DFT results

Q: What does HSE06 give for F incorporated on the O sublattice (F_O) (site 2 of 3) in weberite Sr2Sb2O7 (substitution level 1/28)?
A: The calculated widest gap near the Fermi level is 2.832 eV and the calculated gap between filled and empty levels is 0.000 eV.
As measured, undoped Sr2Sb2O7 (weberite, Imma) has a band gap of 4.0 eV.

Q: What does HSE06 give for Ag incorporated on the Cu sublattice (Ag_Cu) in Mg5CuO6 [No. 12] (substitution level 1/4) (remark: doubtful)?
A: The calculated widest gap near the Fermi level is 2.156 eV.

Q: What does HSE06 give for Ni incorporated on the Si sublattice (Ni_Si) in MgCu2SiS4 [No. 31] (substitution level 1/4)?
A: The calculated widest gap near the Fermi level is 1.770 eV, the calculated gap between filled and empty levels is 0.000 eV, the net spin moment of the cell is 2 μB and the largest spin moment on one atom is 1.556 μB.
Experiment gives undoped MgCu2SiS4 (Pmn21) a band gap of 3.2 eV (powder, UV/Vis/NIR diffuse reflectance).

Task: estimate the r²SCAN0 result for Li substituting for Zn (site 1 of 3) in MgZnSSe [Cm] (1 in 9).
Answer: calculated widest gap near the Fermi level 3.191 eV and largest spin moment on one atom 0.124 μB

Q: What does HSE12s give for ordered Cd0.4Zn0.6S0.4Te0.6 [No. 8]?
A: The calculated widest gap near the Fermi level is 0.998 eV and the calculated gap between filled and empty levels is 0.998 eV.

Q: What does rev-vdW-DF2 give for B incorporated on the Al sublattice (B_Al) in WAlO4 [No. 12] (substitution level 1/8) (remark: doubtful: the cells may differ in a second way, such as a distortion that only some of them made, so their differences needn't come from the stated change)?
A: The calculated widest gap near the Fermi level is 0.809 eV and the calculated gap between filled and empty levels is 0.809 eV.

Q: What does HSE06 give for Te substituting for S (next to 2 Be) in MgBe2S3 [Cc] (1 in 18)?
A: The calculated widest gap near the Fermi level is 3.637 eV and the calculated gap between filled and empty levels is 3.637 eV.

Q: What does B3LYP give for Sb incorporated on the Pt sublattice (Sb_Pt) in PtTeCl2 [No. 11] (substitution level 1/8) (remark: doubtful)?
A: The calculated widest gap near the Fermi level is 1.053 eV.

Q: What does r²SCAN give for Al incorporated on the Co sublattice (Al_Co) (site 1 of 2) in Co3B2O6 [No. 58] (substitution level 1/12) (remark: not the ground state; doubtful)?
A: The calculated widest gap near the Fermi level is 0.580 eV.

Task: estimate the HSE06 result for As incorporated on the S sublattice (As_S) (site 1 of 2) in Sc2S3 [No. 70] (substitution level 1/24).
Answer: calculated widest gap near the Fermi level 1.064 eV and calculated gap between filled and empty levels 0.000 eV
In experiments on undoped Sc2S3 (Fddd), the band gap is 2.8 eV.

Task: estimate the HSE03 result for V substituting for S in MgSO4 [I-4] (1 in 4).
Answer: calculated widest gap near the Fermi level 4.266 eV, calculated gap between filled and empty levels 0.701 eV, net spin moment of the cell 1 μB and largest spin moment on one atom 0.264 μB

Task: estimate the mBJ result for a neutral O monovacancy (V_O) (site 4 of 8) in ordered Mg0.625Zn0.375O [No. 6] (supercell of 32 atoms).
Answer: calculated widest gap near the Fermi level 2.951 eV and calculated gap between filled and empty levels 2.951 eV

Task: estimate the HSE06 result for Ra incorporated on the Cs sublattice (Ra_Cs) in Cs2SrCdAs2 [No. 115] (substitution level 1/8).
Answer: calculated widest gap near the Fermi level 0.890 eV and calculated gap between filled and empty levels 0.000 eV

Q: What does HSE06 give for a neutral Hg monovacancy (V_Hg) (site 4 of 4) in Mg2CdHg4Te7 [No. 160] (supercell of 42 atoms) (remark: doubtful: the run may have ended in a false, metastable or unconverged electronic or spin state)?
A: The calculated widest gap near the Fermi level is 0.279 eV and the calculated gap between filled and empty levels is 0.000 eV.

Task: estimate the DSH result for Mn incorporated on the Hf sublattice (Mn_Hf) in cubic Hf3N4 (x_Mn = 4.17%) (remark: doubtful: the moment doesn't fit the electron count, so bands are partly filled on this k-mesh).
Answer: calculated widest gap near the Fermi level 1.161 eV, calculated gap between filled and empty levels 0.000 eV, net spin moment of the cell 3.75 μB and largest spin moment on one atom 4.019 μB
When undoped Hf3N4 (I-43d) is measured, the band gap is 1.8 eV (at an unstated temperature, by x-ray absorption and emission).

Q: What does TASK give for the neutral Sn self-interstitial (Sn_i) in Hf2Sn3S4Se6 [No. 156] (supercell of 45 atoms)?
A: The calculated widest gap near the Fermi level is 0.855 eV and the calculated gap between filled and empty levels is 0.000 eV.